First-principles data

Q: What does GGA-PBEsol give for orthorhombic Mn3AuZn2 (space group Cmmm, No. 65) (-0.8% strain applied along the [001] axis)?
A: The net magnetic moment is 1.63 μB/atom.

Q: What does GGA-PBEsol give for monoclinic Ta3Nb4VN8 (space group Cm, No. 8) (under biaxial strain of +1.2% in the (001) plane)?
A: The density of states within about 0.4 eV of the Fermi level is 0.134 states/eV per atom, the energy relative to the unstrained cell is 6.901 meV/atom and the mean in-plane stress, positive in tension is 8.665 GPa.

Q: What does GGA-PBE give for simple cubic bismuth?
A: The volume is 35.2 Å³/atom.
Experimentally, Bi (R-3m) has a volume of 35.07 Å³/atom (78 K, diffraction).

Q: What does GGA-PBEsol give for orthorhombic TlInSeTe (space group Ima2, No. 46) (remark: without LO-TO splitting)?
A: The highest zone-center phonon frequency is 213 cm-1.

Q: What does PBE+U give for tetragonal BaCrO2 (space group P4/mmm, No. 123) (under biaxial strain of -2% in the (001) plane)?
A: The largest spin moment on one atom is 3.392 μB.

Task: estimate the PET-MAD-S 1.6 (machine-learned potential) result for orthorhombic Na4SbVAs4 (space group I222, No. 23).
Answer: formation energy -0.41 eV/atom

Q: What does GGA-PBE give for HfSi3O8 (space group C2) (-1.6% uniaxial strain along [001])?
A: The longest distance from Hf to its first shell of neighbours is 1.942 Å and the mean transverse strain is 0.096 %.

Q: What does PW91 give for orthorhombic Sc2InAl2N5 (space group Immm, No. 71)?
A: The mean electron effective mass is 0.64 m_e.

Task: estimate the r2SCAN+D3(BJ) result for trigonal In2CS (space group P3m1, No. 156) (under biaxial strain of +1% in the (0001) plane).
Answer: energy relative to the unstrained cell 2.289 meV/atom and mean in-plane stress, positive in tension 1.775 GPa

Q: What does PBE0 give for orthorhombic AgBiPCl (space group Pmn2_1, No. 31) (remark: doubtful: the result may have an error that comes from the set-up or the analysis)?
A: The calculated band gap is 1.10 eV.

Q: What does GGA-PBEsol give for trigonal HfSi5C5Sn (space group P3m1, No. 156) (under 15 GPa)?
A: The lattice constant a is 3.067 Å, the lattice constant c is 17.59 Å, the density is 5.769 g/cm³, the mean distance to the nearest neighbour is 1.924 Å, the shortest distance from Si to its first shell of neighbours is 1.806 Å and the longest distance from Si to its first shell of neighbours is 1.883 Å.

Task: estimate the DFT-LDA result for orthorhombic RhCo (space group Cmmm, No. 65).
Answer: formation energy 0.31 eV/atom

Q: What does r2SCAN meta-GGA give for a 2D sheet of SnS2 (tin(IV) sulfide)?
A: The hole mass (harmonic mean over directions) is 0.463 m_e.

Q: What does GGA-PBEsol give for rhombohedral CdB2TiO6 (space group R-3, No. 148)?
A: The calculated smallest direct gap is 2.885 eV.

Task: estimate the GGA-PBEsol result for A-type lanthanum(III) oxide (under biaxial strain of -1.5% in the (11-20) plane).
Answer: energy relative to the unstrained cell 3.712 meV/atom and mean in-plane stress, positive in tension -2.369 GPa

Q: What does r2SCAN meta-GGA give for wurtzite indium(III) arsenide?
A: The elastic Debye temperature is 247.4 K.
Experiment gives InAs (sphalerite, F-43m) a Debye temperature of 249 K.

Task: estimate the MACE-MPA-0 (machine-learned potential) result for orthorhombic MnCoB2 (space group Pmn2_1, No. 31).
Answer: shear modulus (Hill average) 165.0 GPa and Young's modulus (Hill average) 399.2 GPa

Q: What does GGA-PBEsol give for monoclinic AsB3O6 (space group C2, No. 5)?
A: The formation energy is -2.17 eV/atom.

Task: estimate the LDA+U result for tetragonal Ba2TiSnO6 (space group P4/mmm, No. 123) (+2.4% [001] uniaxial strain, lateral dimensions fixed).
Answer: energy relative to the unstrained cell 7.039 meV/atom and uniaxial stress, positive in tension 6.955 GPa

Task: estimate the AM05 result for trigonal In6N5P (space group P3m1, No. 156) (remark: doubtful: it includes the strain energy of another functional's geometry).
Answer: formation energy -0.02 eV/atom

Task: estimate the GGA-PBEsol result for a 2D sheet of PbGeAs2 (with the lattice vectors of PbSiAs2) (remark: doubtful).
Answer: work function 3.92 eV

Q: What does GGA-PBE give for orthorhombic InGaAs2 (space group Amm2, No. 38)?
A: The elastic Debye temperature is 269.3 K.

Task: estimate the revPBE result for chalcopyrite magnesium silicon nitride.
Answer: energy relative to the Pna21 structure 29.95 meV/atom

Q: What does GGA-PBE give for In2Ga4ScAlO12 (space group P1)?
A: The calculated band gap is 2.13 eV.

Q: What does WC give for a 2D sheet of ZnI2 (zinc diiodide)?
A: The calculated smallest direct gap is 2.813 eV.

Task: estimate the rev-vdW-DF2 result for Ga4Se3S (space group P3m1) (-4.5% biaxial strain in the (0001) plane, other dimensions held).
Answer: hole mass (harmonic mean over directions) 0.321 m_e, energy relative to the unstrained cell 41.91 meV/atom and mean in-plane stress, positive in tension -6.649 GPa

Q: What does MACE-MPA-0 (machine-learned potential) give for rhombohedral Cs2ZrBr3I3 (space group R3m, No. 160)?
A: The volume is 44.8 Å³/atom.

Q: What does CHGNet 0.3.0 (machine-learned potential) give for tetragonal Pb2ZrTiO6 (PZT 50/50) (space group P4mm, No. 99) (+2.4% biaxial (001) strain at constant perpendicular cell length) (remark: doubtful: it relaxed to a cell whose proportions differ from the given one's by over 8%)?
A: The energy relative to the unstrained cell is 10.68 meV/atom and the mean in-plane stress, positive in tension is 4.808 GPa.

Task: estimate the rigid-ion Morse (force field) result for MgCoO2 (space group Cm) (-0.5% biaxial strain in the (100) plane).
Answer: energy relative to the unstrained cell 0.214 meV/atom and mean in-plane stress, positive in tension -0.569 GPa

Q: What does MACE-MPA-0 (machine-learned potential) give for monoclinic K3TaNb2O9 (space group Cm, No. 8) (under biaxial strain of -2% in the (100) plane)?
A: The volume is 13.2 Å³/atom.

Q: What does r2SCAN+rVV10 give for 2H-molybdenum ditelluride (space group P6_3/mmc, No. 194) (remark: without LO-TO splitting)?
A: The highest zone-center phonon frequency is 292 cm-1.
When it is measured, the highest zone-centre phonon is 290 cm⁻¹ (micro-Raman).

Q: What does HSE06 hybrid DFT give for rhombohedral Ge3Si3N8 (space group R-3m, No. 166)?
A: The calculated smallest direct gap is 3.982 eV.